Computed values

| compound | space group | system | method | remark | result | experimental value |
|---|---|---|---|---|---|---|
| SnZrCl6 | R-3 | substitutional Ge on the Sn site, 1-in-4 replacement | SCAN | doubtful: the cells may differ in a second way, such as a distortion that only some of them made, so their differences needn't come from the stated change | computed widest gap near the Fermi level 3.092 eV; computed gap between filled and empty levels 3.092 eV | - |
| V2IrCoGe2 | Pm | substitutional Ni on the Ir site (site 3 of 4), 1-in-8 replacement | DFT (PBEsol) | - | computed widest gap near the Fermi level 0.405 eV; computed gap between filled and empty levels 0.000 eV | - |
| RbK3Au2Sb2 | Pm | neutral missing Au atom, 32-atom host supercell | HSE06 hybrid DFT | - | computed widest gap near the Fermi level 1.007 eV; computed gap between filled and empty levels 0.000 eV | - |
| wolframite indium tantalate | P2/c | substitutional Tl on the In site, x_Tl = 12.5% | HISS | - | computed widest gap near the Fermi level 5.737 eV; computed gap between filled and empty levels 5.737 eV | - |
| Ba4Zr3O10 | I4/mmm | substitutional Cs on the Ba site (9-fold site), 1-in-8 replacement | HSE06 hybrid DFT | - | computed widest gap near the Fermi level 3.775 eV; computed gap between filled and empty levels 0.000 eV; net spin moment of the cell 1 μB; largest spin moment on one atom 0.467 μB | - |
| M-YTaO4 | C2/c | Ba substituting for Y, 1 in 4 | WC | - | computed widest gap near the Fermi level 3.446 eV; computed gap between filled and empty levels 0.101 eV | undoped YTaO4 (C2/c): band gap = 5.0 eV (transmittance) |
| BiTeO4 | C2 | substitutional Ge on the Bi site (site 3 of 3), 1-in-4 replacement | DFT (PBEsol) | - | computed widest gap near the Fermi level 0.749 eV; computed gap between filled and empty levels 0.120 eV | - |
| Al5PAs2Sb2 | R3m | neutral missing Al atom (site 4 of 5), 70-atom host supercell | r2SCAN0 | - | computed widest gap near the Fermi level 0.877 eV; largest spin moment on one atom 0.363 μB | - |
| cubic boron arsenide | - | substitutional Ga on the B site, 1-in-16 replacement | r2SCANh | - | computed widest gap near the Fermi level 1.799 eV; computed gap between filled and empty levels 1.799 eV | undoped BAs (zincblende, F-43m): band gap = 1.82 eV |
| AgNCO | Cmcm | substitutional Ge on the O site, 1-in-8 replacement | DD-RSH-CAM | - | computed widest gap near the Fermi level 2.329 eV; computed gap between filled and empty levels 2.329 eV | undoped AgNCO (Cmcm): optical gap = 4.0 eV (optical) |
| GaAlBP3 | P3m1 | neutral B-on-Ga antisite, 54-atom cell | HLE17 | - | computed widest gap near the Fermi level 1.518 eV; computed gap between filled and empty levels 1.518 eV | - |
| pyrite-type zinc peroxide | - | - | TASK | - | computed widest gap near the Fermi level 3.686 eV; computed gap between filled and empty levels 3.686 eV | ZnO2 (Pa-3): band gap = 4.6 eV (nanostructure, optical absorption) |
| scheelite-type barium tungstate | I4_1/a | - | optB86b-vdW | - | computed widest gap near the Fermi level 4.794 eV; computed gap between filled and empty levels 4.794 eV | - |
| In8P5As3 | P3m1 | - | HSE06 hybrid DFT | - | computed widest gap near the Fermi level 0.956 eV; computed gap between filled and empty levels 0.956 eV | - |
| Tl2SnTe5 | Fmmm | neutral Tl-on-Te antisite defect (site 2 of 4), 32-atom host supercell | HSE06 hybrid DFT | - | computed widest gap near the Fermi level 0.464 eV; computed gap between filled and empty levels 0.000 eV | undoped Tl2SnTe5 (phase not stated): band gap = 0.25 eV (Seebeck curve shape) |
| HgCoC4N4S4 | C2 | neutral Co self-interstitial, 28-atom host supercell | HSE06 hybrid DFT | - | computed widest gap near the Fermi level 1.636 eV; computed gap between filled and empty levels 1.636 eV; net spin moment of the cell 7 μB; largest spin moment on one atom 2.666 μB | - |
| rhombohedral BiAlO3 | R3c | - | evGW0@r2SCAN | - | computed widest gap near the Fermi level 4.067 eV; computed gap between filled and empty levels 4.067 eV | - |
| lonsdaleite silicon | - | - | r2SCANh | - | computed widest gap near the Fermi level 1.024 eV; computed gap between filled and empty levels 1.024 eV | band gap = 1.2 eV (4-layer polytype, optical transmission) |
| BaSe2S | P-421m | - | GW (G₀W₀@HSE06) | - | computed widest gap near the Fermi level 2.577 eV; computed gap between filled and empty levels 2.577 eV | - |
| Zr3S2Se4 | - | substitutional Sb on the Se site (site 1 of 2) in a sheet, 1-in-12 replacement | HSE06 hybrid DFT | - | computed widest gap near the Fermi level 0.530 eV; computed gap between filled and empty levels 0.000 eV | - |
| Cu2HfSe2Te | P-1 | substitutional I on the Se site (next to 3 Cu and 1 Hf), 1-in-8 replacement | HSE06 hybrid DFT | - | computed widest gap near the Fermi level 0.689 eV; computed gap between filled and empty levels 0.000 eV | - |
| cubic SrTiO3 | Pm-3m | Gd substituting for Ti, 25% Gd | HSE06 hybrid DFT | - | computed widest gap near the Fermi level 3.611 eV; computed gap between filled and empty levels 0.000 eV; net spin moment of the cell 6 μB; largest spin moment on one atom 6.755 μB | undoped SrTiO3 (cubic perovskite, Pm-3m): band gap = 3.2 eV |
| lithium niobite (LiNbO2) | P6_3/mmc | substitutional Sn on the Nb site, 1-in-8 replacement | HISS | - | computed widest gap near the Fermi level 1.427 eV; net spin moment of the cell 1 μB; largest spin moment on one atom 0.099 μB | - |
| Pb7Se5Te2 | C2/m | substitutional In on the Pb site (site 1 of 4), 1-in-21 replacement | HSE06 hybrid DFT | - | computed widest gap near the Fermi level 0.604 eV; computed gap between filled and empty levels 0.000 eV | - |